| compound | space group | case | method | remark | result | observed |
|---|---|---|---|---|---|---|
| AgMnP | P-62m, hexagonal | - | MACE-MPA-0 (machine-learned potential) | - | volume per atom 16.4 Å3/atom | - |
| TlCoAsO4 | C2/c, monoclinic | - | PBE+U | - | max. atomic spin moment ms 2.690 Bohr magnetons | - |
| SnGe4SeTe4 | Cm | +1% biaxial strain in the (010) plane | GGA-PBE | doubtful | average electron effective mass 0.28 m0 | - |
| rutile GeO2 | P42/mnm | - | GGA-PBEsol | - | E_form -1.74 eV/atom | formation enthalpy -580.1 kJ/mol (298.15 K) |
| ordered ZrSi0.5Ge0.5 | Pmn21, orthorhombic | biaxially strained by -2% in the (001) plane | DFT-LDA | - | volume per atom 16.9 Å3/atom | - |
| wurtzite InP | P63mc | +3% uniaxial strain along [0001] | GFN1-xTB (tight binding) | - | min. optical phonon freq. at Γ (imag. as negative) 49.50 1/cm | - |
| ZrTiGe2Si2 | F222, orthorhombic | biaxially strained by -0.75% in the (001) plane | GGA-PBE | - | mean density of states in a window of roughly ±0.2 eV centred on EF 0.362 states/eV per atom; E_strain 1.768 meV/atom; mean in-plane stress σ∥ (positive = tensile) -2.151 GPa | - |
| 3C-SiC | - | under uniaxial strain of +1% in the [001] direction | Tersoff (force field) | - | volume per atom 10.1 Å3/atom | unstrained SiC (F-43m): volume 10.35 Å³/atom (diffraction) |